LDA (VWN) predicts that a two-dimensional crystal of CoBr2 (bilayer, parallel stacking, Br over Co) has a calculated bandgap energy of 0.0 eV.
GGA-PBE predicts that AlInGa2N2As2 [#7] (superlattice, 2/2 stacking) has a V/N of 18 A^3/atom.
HSE06@PBE gives a two-dimensional crystal of Bi2SeTe2 (two monolayers stacked with a 180° twist, tellurium above selenium) a calculated smallest direct gap of 1.149 eV.
GW (G0W0 from PBE) predicts that A-type Y2O3 [#164] has a calculated bandgap energy of 5.8 eV. When Y2O3 (Ia-3) is measured, the band gap is 5.5 eV.
HSE06@PBE gives AlB2N3 [P3m1] a calculated bandgap energy of 4.5 eV.
DFT-LDA gives Zr2S2SeTe [#8] a DOS within ~0.4 eV of EF of 0.224 states/eV per atom.
SevenNet-l3i5 (machine-learned potential) predicts that Rb4KNaAu2O2 [P4/mmm] (1 + 1 superlattice) has a V/N of 32 A^3/atom.
DFT-LDA gives a two-dimensional crystal of CrPI (two monolayers stacked with a 180° twist, phosphorus above chromium) a DOS within ~0.2 eV of EF of 0.669 states/eV per atom, a near-EF spin polarization of 68.18 %, a max. atomic spin moment ms of 2.082 μB and a bilayer binding energy of 0.408 J m-2.
GGA-PBEsol gives WTiO4 [#65] (remark: doubtful: it includes the strain energy of another functional's geometry) a formation energy from the elements of -2.5 eV/atom.
DFT-LDA predicts that Ta2W2Se7S [#6] (superlattice, 2/2 stacking) (remark: doubtful: it includes the strain energy of another functional's geometry) has a formation energy from the elements of -0.7 eV/atom.
PBE+D3(BJ) predicts that a two-dimensional crystal of BiSbTe3 (bilayer, 180° twist, Te above subsurface Te) has a lattice constant a of 4.296 angstrom, an average distance from each atom to its closest neighbor of 3.055 angstrom, a thickness excluding van der Waals radii of 17.78 angstrom and an interlayer separation d (center to center) of 10.28 angstrom.
MS2 gives Ag2CuIn [#25] a DOS within ~0.4 eV of EF of 0.292 states/eV per atom.
r2SCAN meta-GGA predicts that CsAuO [#63] has a V/N of 31 A^3/atom. Measurements on CsAuO (I4/mmm) find a volume of 26.54 Å³/atom (diffraction).
GGA-PBE predicts that ZnCdHg4S2Te4 [#156] (superlattice, 2/2 stacking) has a formation energy from the elements of -0.3 eV/atom.
GGA-PBEsol predicts that rock-salt MgSe [Fm-3m] has a formation energy from the elements of -1.3 eV/atom. Experimentally, MgSe (Fm-3m) has a formation enthalpy of -272 kJ/mol, or -1.41 eV/atom (NaCl type (B1), 298 K).
PBE+D3(BJ) predicts that a sheet of MoSSe (two layers, parallel, S over a hollow) has a bilayer binding energy of 0.516 J m-2.